With DFT-r2SCAN, we obtain for orthorhombic Zn (space group Fmmm, No. 69) a volume of 14.8 Å³ per atom. As measured, Zn (P63/mmc) has a volume of 15.21 Å³/atom (diffraction).